Simulation summary

Task: estimate the hybrid DFT (HSE06) result for BaMn<sub>2</sub>SbAs in I4mm (remark: not the ground state; doubtful: it relaxed to a cell whose proportions differ from the given one's by over 8%).
Answer: density of states N(E) averaged over approximately E<sub>F</sub> ± 0.2 eV 0.134 states/eV per atom, spin polarization near the Fermi level -9.77 %, isotropic shear modulus μ (Hill approximation) 18.31 GPa, Young's modulus (Voigt–Reuss–Hill average) 47.49 GPa, elastic stiffness coefficient c<sub>11</sub> 90.07 GPa and elastic stiffness coefficient c<sub>12</sub> 15.10 GPa

Q: What does hybrid DFT (HSE06) give for Mn<sub>3</sub>ZnC in Pm-3m (under biaxial strain of +1.2% in the (110) plane)?
A: The density of states N(E) averaged over approximately E<sub>F</sub> ± 0.2 eV is 0.133 states/eV per atom, the spin polarization near the Fermi level is 32.61 %, the largest local magnetic moment (spin contribution) is 3.707 Bohr magnetons, the strain-induced change in total energy is 3.170 meV atom⁻¹ and the half-trace of the in-plane stress tensor (compression negative) is 2.922 GPa.
In experiments on unstrained Mn3ZnC (Pm-3m), the ordered moment is 1.3 μB (powder, for Mn, 295 K, neutron diffraction).

Task: estimate the r²SCAN+rVV10 result for BaSrCaFeSe<sub>6</sub> in F-43m.
Answer: density of states N(E) averaged over approximately E<sub>F</sub> ± 0.2 eV 0.538 states/eV per atom, spin polarization near the Fermi level 6.08 % and largest local magnetic moment (spin contribution) 3.067 Bohr magnetons

Q: What does rev-vdW-DF2 give for AgHfZn4 in P6/mmm?
A: The density of states N(E) averaged over approximately E<sub>F</sub> ± 0.2 eV is 0.391 states/eV per atom.

Q: What does DFT (r2SCAN) give for Sr<sub>2</sub>IrRuFe<sub>2</sub>Si<sub>4</sub> in C222?
A: The density of states N(E) averaged over approximately E<sub>F</sub> ± 0.2 eV is 0.443 states/eV per atom and the spin polarization near the Fermi level is -27.18 %.

Q: What does r²SCAN+SOC give for IrAlCu6 in P4/mmm?
A: The density of states N(E) averaged over approximately E<sub>F</sub> ± 0.2 eV is 0.252 states/eV per atom.

Q: What does r²SCAN+D3(BJ)-ATM give for TiNb<sub>2</sub>Si<sub>2</sub>C<sub>5</sub> in P3m1?
A: The density of states N(E) averaged over approximately E<sub>F</sub> ± 0.2 eV is 0.357 states/eV per atom.

Q: What does OFR2 give for BaScIn2 in P4/mmm (on the lattice of BaYIn2)?
A: The density of states N(E) averaged over approximately E<sub>F</sub> ± 0.2 eV is 0.821 states/eV per atom and the Fermi velocity averaged over the Fermi surface is 3.941 10⁵ m/s.

Q: What does LAK give for La<sub>3</sub>N<sub>2</sub> in R-3m (with the lattice vectors of Y<sub>3</sub>N<sub>2</sub>)?
A: The density of states N(E) averaged over approximately E<sub>F</sub> ± 0.2 eV is 0.356 states/eV per atom.

Task: estimate the SOGGA result for HfTiZrSn in P4mm.
Answer: density of states N(E) averaged over approximately E<sub>F</sub> ± 0.2 eV 1.318 states/eV per atom and Fermi velocity averaged over the Fermi surface 2.389 10⁵ m/s

Task: estimate the vdW-DF result for NbIr<sub>2</sub> in I4/mmm.
Answer: density of states N(E) averaged over approximately E<sub>F</sub> ± 0.2 eV 1.551 states/eV per atom and Fermi velocity averaged over the Fermi surface 2.398 10⁵ m/s

Q: What does r²SCAN+SOC give for Ru<sub>5</sub>Ge in P2/m (-1% [010] uniaxial strain)?
A: The density of states N(E) averaged over approximately E<sub>F</sub> ± 0.2 eV is 1.037 states/eV per atom, the strain-induced change in total energy is 0.999 meV atom⁻¹ and the longitudinal stress in uniaxial tension (+) or compression (−) is -2.354 GPa.

Q: What does rMS-RPBEl give for dhcp Pd in P63/mmc (-1.6% uniaxial strain along [11-20])?
A: The density of states N(E) averaged over approximately E<sub>F</sub> ± 0.2 eV is 2.016 states/eV per atom, the Fermi velocity averaged over the Fermi surface is 2.565 10⁵ m/s, the strain-induced change in total energy is 1.512 meV atom⁻¹ and the longitudinal stress in uniaxial tension (+) or compression (−) is -2.389 GPa.

Q: What does DFT (r2SCAN) give for RhCu<sub>2</sub>In in P4/mmm?
A: The density of states N(E) averaged over approximately E<sub>F</sub> ± 0.2 eV is 0.234 states/eV per atom and the Fermi velocity averaged over the Fermi surface is 6.985 10⁵ m/s.

Q: What does DFT (r2SCAN) give for Cu<sub>2</sub>Al in Cmcm?
A: The density of states N(E) averaged over approximately E<sub>F</sub> ± 0.2 eV is 0.273 states/eV per atom, the ħω_p (directional average) is 7.844 eV and the directionally averaged resistivity–mean free path product is 8.484 10⁻¹⁶ Ω m².

Q: What does optB86b-vdW give for Co<sub>3</sub>RuGeSi<sub>3</sub> in R3?
A: The density of states N(E) averaged over approximately E<sub>F</sub> ± 0.2 eV is 0.583 states/eV per atom, the spin polarization near the Fermi level is -39.30 % and the largest local magnetic moment (spin contribution) is 0.282 Bohr magnetons.